Computed values

Formula	Space group	Case	Theory	Calculated band gap [eV]	experiment
oldhamite (CaS)	-	-	GW (G₀W₀@PBE)	4.03	band gap 4.4 eV
vacancy-ordered double perovskite Cs2SnCl6	-	+1% biaxial strain in the (001) plane	AM05	2.48	unstrained Cs2SnCl6 (cubic vacancy-ordered perovskite, Fm-3m): optical gap 4.4 eV (powder, optical absorption)
InP	-	-	HSE06@PBE	1.33	band gap 1.35 eV (300 K)
Ir	-	at 4 GPa	GGA-PBEsol	0.00	Ir (Fm-3m) at ambient pressure: band gap 0 eV (a metal, no gap)
MgCd5	P-62m, No. 189	-	GGA-PBEsol	0.00	-
BaCO3	R3m, No. 160	+3% uniaxial strain along [0001]	GW (G₀W₀@PBE)	6.93	-
ScGaAl2N4	P4mm, No. 99	-	GGA-PBEsol	0.65	-
c-BN	-	at 12 GPa	PW91	4.54	BN (zincblende, F-43m) at ambient pressure: band gap 6.4 eV (300 K, indirect)